DFT results

Compound	Space group	System	Functional	Remark	Highest-frequency Γ mode without LO–TO splitting [cm⁻¹]	observed
ordered Sn0.25Si0.75	P3m1	-	vdW-DF-C09	without LO-TO splitting	462	-
NbWMo2Se8	Pmm2	-	GFN1-xTB (tight binding)	without LO-TO splitting	297	-
BaCaBi	I4/mmm	-	SevenNet-0 (machine-learned potential)	without LO-TO splitting	157	-
wurtzite InP	P63mc	biaxially strained by -1% in the (0001) plane	PBE+D3(BJ)	without LO-TO splitting	332	unstrained InP (zinc blende (B3), F-43m): highest zone-centre phonon = 306.9 cm⁻¹ (confocal micro-Raman)
ordered In0.5Ga0.5S	P-6m2	biaxially strained by +3% in the (0001) plane	PBE+D3(BJ)	without LO-TO splitting	312	-
NbSe2	-	two-dimensional structure, -1.5% in-plane biaxial strain	MACE-MPA-0 (machine-learned potential)	without LO-TO splitting	290	-
1T-HfS2	P-3m1	-	DFT (LDA)	without LO-TO splitting	343	highest zone-centre phonon = 337.4 cm⁻¹ (1T, single crystal, 300 K, Raman scattering)
MgSO4	I-4	-	DFT-PBEsol	without LO-TO splitting	1111	MgSO4 (Pnma): highest zone-centre phonon = 1256 cm⁻¹ (powder, Raman spectroscopy)
TiSiC2	P3m1	biaxially strained by +1% in the (0001) plane	DFT (LDA)	without LO-TO splitting	828	-
TiO2	P42/nmc	-	DFT (LDA)	without LO-TO splitting	701	TiO2 (P42/mnm): highest zone-centre phonon = 828 cm⁻¹ (300 K, polarised Raman)
ZnGeO2	P4mm	-	DFT (LDA)	without LO-TO splitting	588	-
B1 MgS	-	-0.5% [001] uniaxial strain	DFT-PBEsol	without LO-TO splitting	256	unstrained MgS (Fm-3m): highest zone-centre phonon = 240 cm⁻¹ (infrared spectroscopy)
VTiCN	P4/mmm	-	GFN1-xTB (tight binding)	without LO-TO splitting	588	-
BiSbO4	Cmmm	biaxially strained by +0.8% in the (001) plane	DFT-PBEsol	without LO-TO splitting	675	unstrained BiSbO4 (C2/c): highest zone-centre phonon = 783 cm⁻¹ (powder, Raman)
GeSi2	P-3m1	-	DFT-r2SCAN	without LO-TO splitting	498	-
CoPdSi	F-43m	-	DFT-PBE	without LO-TO splitting	360	-